First-principles data

## Bi2GaSc6 (P-62m)
DFT-r2SCAN results
states at the Fermi level per eV per atom of its element (Sc 3d): 0.80
states at the Fermi level per eV per atom of its element (Ga 4s): 0.031
states at the Fermi level per eV per atom of its element (Ga 4p): 0.13
states at the Fermi level per eV per atom of its element (Bi 6s): 0.002
states at the Fermi level per eV per atom of its element (Bi 6p): 0.053

## CaGa4O8Pb (Imm2)
DFT-r2SCAN results
distance to the next valence band: 0.15 eV

## InSe4Ta2 (Imm2)
r2SCAN+rVV10 results
absorption of a small sphere in water (400 to 700 nm): 8.1 μm²/μm³
absorption of a small sphere in water (700 to 1350 nm): 3.5 μm²/μm³

## CaO2 (C2/c)
DFT-r2SCAN results
bulk modulus: 103 GPa

## BiFe2La5 (Fmmm)
DFT-r2SCAN results
states at the Fermi level: 0.61 per eV per atom

## IrMnRuTi (F-43m)
DFT-r2SCAN results
reflectance (450 nm): 58 %
reflectance (550 nm): 59 %
reflectance (633 nm): 55 %
reflectance (650 nm): 55 %

## K2VO2(PO4) (P21/c)
DFT-r2SCAN results
volume: 16.2 Å³ per atom
experiment: volume = 16.20 Å³/atom (296 K, diffraction)

## B2FeNi3 (Fmm2)
DFT-r2SCAN results
magnetic moment: 0.51 μB per atom

## CaAlB3O7 (Cmme)
GW (G₀W₀@r2SCAN) results
theoretical least direct gap: 8.80 eV
quasiparticle weight at valence top: 0.82
quasiparticle weight at conduction bottom: 0.87

## SrCaMgBi2 (Cmc21)
r2SCAN+rVV10 shifted to the HSE06 gap results
refractive index at long wavelengths: 3.33
electronic permittivity: 11.1
refractive index at 589 nm: 4.43
birefringence at long wavelengths: 0.040
birefringence at 589 nm: 0.466
onset of direct absorption at 1 per μm: 1.12 eV

## C10H20MoN2O2 (P-1)
r2SCAN+rVV10 results
electrons per atom (filled shells, N 2p): 3.5
band centre from the valence band top (filled shells, N 2p): -4.75 eV
electrons per atom (filled shells, H 1s): 0.6
band centre from the valence band top (filled shells, H 1s): -6.41 eV
electrons per atom (filled shells, Mo 4d): 4.6
band centre from the valence band top (filled shells, Mo 4d): -2.25 eV

## AuBa2Ge3Zn4 (P-4m2)
DFT-r2SCAN results
interband ε2 (0.5 eV): 41
interband ε2 (0.75 eV): 27
interband ε2 (1 eV): 31
interband ε2 (1.25 eV): 21
interband ε2 (1.5 eV): 16
interband ε2 (2 eV): 20

## C8H16Br4S2Te (P21/c)
r2SCAN+rVV10 results
volume: 12.4 Å³ per atom

## Gd2O6Ru (C2/c)
DFT-r2SCAN results
elastic constant (C11): 214 GPa
elastic constant (C12): 81.9 GPa
elastic constant (C13): 88.6 GPa
elastic constant (C22): 202 GPa
elastic constant (C23): 84.5 GPa
elastic constant (C33): 213 GPa

## Ce8TiS17 (C2/m)
DFT-r2SCAN results
electron density of states mass: 21 m_e
effective density of conduction states at 300 K: 2.3e+21 per cm³
distance to the next conduction band of its spin: 0.09 eV
hole density of states mass: 18 m_e
effective density of valence states at 300 K: 1.9e+21 per cm³
distance to the next valence band of its spin: 0.29 eV

## CaPt3Si (I4mm)
DFT-r2SCAN results
permittivity at 633 nm (ε1): -4.5
permittivity at 633 nm (ε2): 25

## Cl6MoNa3 (P-31c)
r2SCAN+U+rVV10 results
mean spins with what they induce (Mo): 3 μB

## IrRuTe6 (P-1)
r2SCAN+rVV10 results
formation energy: -0.21 eV per atom

## TaO(AsO4) (Pnma)
DFT-r2SCAN results
distance to the next valence band: 0.00 eV

## AgIn3La (I4mm)
DFT-r2SCAN results
colour CIELAB (L*): 81
colour CIELAB (a*): 2
colour CIELAB (b*): -1
colour CIELAB (C*): 2

## F3Mn (P21/c)
r2SCAN+U shifted to the HSE06 gap results
refractive index at long wavelengths: 1.69
electronic permittivity: 2.84
refractive index at 589 nm: 1.77
birefringence at long wavelengths: 0.090
birefringence at 589 nm: 0.116
Abbe number: 6.8

## As2Co2La (I4/mmm)
DFT-r2SCAN results
field gradient Vzz (La): -2.29 ×10²¹ V/m²
field gradient's asymmetry (La): 0.00
quadrupole coupling size (La): 11.4 MHz
highest NQR line (La): 2.44 MHz
field gradient Vzz (Co): -3.14 ×10²¹ V/m²
field gradient's asymmetry (Co): 0.00

## HgO6TeV (C2/c)
r2SCAN shifted to the HSE06 gap results
refractive index at 589 nm (at 23° from c): 2.00
refractive index at 589 nm (at 30° from a): 2.17
refractive index at 589 nm (along b): 2.25

## O4Sr2Tc (I4/mmm)
r2SCAN shifted to the HSE06 gap results
onset of direct absorption at 1 per μm: 3.37 eV
theoretical onset above band gap: 0.57 eV
onset of direct absorption at 10 per μm: 3.45 eV
direct absorption at 589 nm: 0.00 per μm
efficiency of an ideal solar cell 0.5 μm thick by direct absorption: 1.6 %

## AuBaInMg2 (I4mm)
DFT-r2SCAN results
wavelength (dip in reflectance): 660 nm
reflectance (dip in reflectance): 61 %

## Br6CdCsV (C2)
r2SCAN+U+rVV10 results
electrons per atom (filled shells, Br 4p): 5.5
band centre from the valence band top (filled shells, Br 4p): -1.64 eV

## Al2CCuTa3 (Fd-3m)
DFT-r2SCAN results
states at the Fermi level per eV per atom of its element (Ta 5d): 0.53
states at the Fermi level per eV per atom of its element (Cu 3d): 0.15
states at the Fermi level per eV per atom of its element (Al 3p): 0.16
states at the Fermi level per eV per atom of its element (C 2p): 0.10

## AuF6Pd (P21/c)
DFT-r2SCAN results
largest spin moment within a sphere: 0.52 μB
mean spin splitting in the top 1 eV of filled states: 0.012 eV
mean spin splitting in the bottom 1 eV of empty states: 0.027 eV
best other order less best altermagnet: 0.5 meV per magnetic atom

## orthorhombic Nd2S3
DFT-HSE06 results
remark: 4f levels left out
theoretical band gap: 1.53 eV
experiment: Nd2S3 (phase not stated): band gap = 2.7 eV

## Ni2PdS4 (Fd-3m)
DFT-r2SCAN results
states at the Fermi level per eV per atom of its element (Ni 3d): 0.48
states at the Fermi level per eV per atom of its element (Pd 4d): 0.43
states at the Fermi level per eV per atom of its element (S 3p): 0.38

## Hf2Zn3In3 (Pmmm)
DFT-r2SCAN results
formation energy: -0.23 eV per atom

## Fe3Ga2Mn3 (Pmmm)
DFT-r2SCAN results
nearest neighbours (Fe–Fe): 2.58 Å
nearest neighbours (Mn–Fe): 2.58 Å
nearest neighbours (Mn–Ga): 2.58 Å